DFT results

Li$_{5}$OCl$_{3}$ (space group P6$_{3}$/mcm)
functional: DFT (r2SCAN)
net magnetic moment μ: 0.00 μB per atom

CuScS$_{2}$ (space group R3m)
functional: DFT (r2SCAN)
ΔE$_{f}$: -1.46 eV per atom

CeAu₂Sn (space group Fm3̄m, cubic)
functional: DFT (r2SCAN)
ΔE$_{f}$: -0.70 eV per atom

rubidium tetrachloroferrate(III) (space group Pnma)
functional: r2SCAN with spin-orbit coupling in second variation
orbital contribution μ$_{L}$ to the moment of the most magnetic atom in r²SCAN: 0.023 μ_B

Hg2Co3O7 (space group Cm)
functional: DFT (r2SCAN)
mean atomic volume: 15.6 Å^3/atom

PdTa$_{2}$S$_{5}$ (space group C2/m)
functional: r2SCAN+rVV10
ΔE$_{f}$: -1.03 eV per atom

Na$_{2}$Se (space group P$\bar{6}$2m)
functional: r2SCAN+rVV10
net magnetic moment μ: 0.00 μB per atom

CaAl2O4 (space group P2/c)
functional: the learned potential PET-MAD, at its own relaxed structure and not DFT's
MLIP-relaxed volume: 10.85 Å^3/atom
MLFF formation energy at the MLFF-optimized geometry: -3.291 eV per atom
energy above the hull after geometry optimization with a machine-learning force field alone: 30 meV atom⁻¹

K$_{2}$RuN$_{2}$ (space group I4/mmm)
functional: DFT (PBE)
net magnetic moment μ: 0.00 μB per atom

MoKrI$_{3}$ (space group P$\bar{3}$1m)
functional: r2SCAN+rVV10
net magnetic moment μ: 0.00 μB per atom

Ra$_{2}$BiPaO$_{6}$ (space group R$\bar{3}$)
functional: hybrid DFT (HSE06)
calculated minimum direct band gap: 4.14 eV
mass density: 9.17 g/cm^3

alpha-Si$_{3}$N$_{4}$ (space group P31c)
functional: DFT (r2SCAN)
ΔE$_{f}$: -1.28 eV per atom
measured: formation enthalpy = -828.7 kJ/mol (powder, 298.15 K, fluorine combustion calorimetry)

CeTiGe (space group P4/nmm)
functional: DFT (PBE)
shear modulus G: 29 GPa
Young modulus: 75 GPa

pyrite-type MgSe2 (space group Pa-3)
functional: DFT (PBE)
mass density: 4.38 g/cm^3
decomposition energy (negative if stable): 6 meV atom⁻¹
cohesion energy: 3.08 eV per atom

K2PdF4 (space group P4/mmm)
functional: GW (G0W0@HSE06)
calculated band gap: 6.03 eV

Rb2CuAuBr6 (space group I4/mmm)
functional: hybrid DFT (HSE06)
calculated minimum direct band gap: 0.78 eV

GeH$_{4}$ (space group P$\bar{4}$3m)
functional: r2SCAN+D4
calculated minimum direct band gap: 6.63 eV

VP2O7 (space group Cm)
functional: DFT (PBE)
ΔE$_{f}$: -1.85 eV per atom

Na2Sr2MnTe4 (space group P42/mmc)
functional: DFT (r2SCAN)
mean atomic volume: 33.1 Å^3/atom

HgAt (space group I4/mmm)
functional: hybrid DFT (HSE06)
calculated band gap: 1.49 eV

Ba$_{4}$MnO$_{5}$ (space group Pmmn)
functional: r2SCAN+U
maximum magnetic moment on an individual atom: 4.00 μ_B
saturation magnetisation μ_0M_s: 0.00 T
energy of the lowest non-ferromagnetic order relative to the ferromagnetic state: -47 meV per magnetic atom

Ca$_{2}$Hf$_{5}$O$_{12}$ (space group P$\bar{1}$)
functional: DFT (PBE)
ΔE$_{f}$: -3.37 eV per atom

K$_{3}$OsN$_{3}$ (space group Cmcm)
functional: r2SCAN+rVV10
mean atomic volume: 21.2 Å^3/atom

Si(BO3)Cl (space group P-3)
functional: vdW-DF-cx
calculated offset of the lowest direct gap above the band gap E$_{g}$ in a free-standing single layer: 0.00 eV
monolayer ionization potential: 8.02 eV
work function difference ΔΦ between the two faces of a free-standing layer: 0.45 eV
calculated band gap increase from bulk to freestanding monolayer: 0.16 eV
areal magnetization of an isolated monolayer: 0 μB per nm²

InBF$_{4}$ (space group I$\bar{4}$2m)
functional: DFT (r2SCAN)
calculated band gap: 4.64 eV

Sb2Te3 (space group C2/m)
functional: r2SCAN+D4
remark: the crystal is unstable
energy released on O$_{2}$ uptake: 4.48 eV per molecule

WCoSi (space group Pnma)
functional: DFT (r2SCAN)
shear modulus G: 134.7 GPa
Young modulus: 348 GPa

Ag$_{2}$NiCl$_{6}$ (space group C2/m)
functional: r2SCAN+rVV10
mean atomic volume: 22.2 Å^3/atom

rock-salt CrN (space group Fm-3m)
functional: DFT (r2SCAN)
net magnetic moment μ: 0.00 μB per atom

CeCo4B4 (space group P42/nmc)
functional: DFT (r2SCAN)
ΔE$_{f}$: -0.39 eV per atom

Cr$_{2}$VO$_{4}$(AsO$_{4}$) (space group Amm2)
functional: DFT (r2SCAN)
mean atomic volume: 11.3 Å^3/atom

RbLi₃TiS₄ (space group P2, monoclinic)
functional: r2SCANh
calculated band gap: 3.36 eV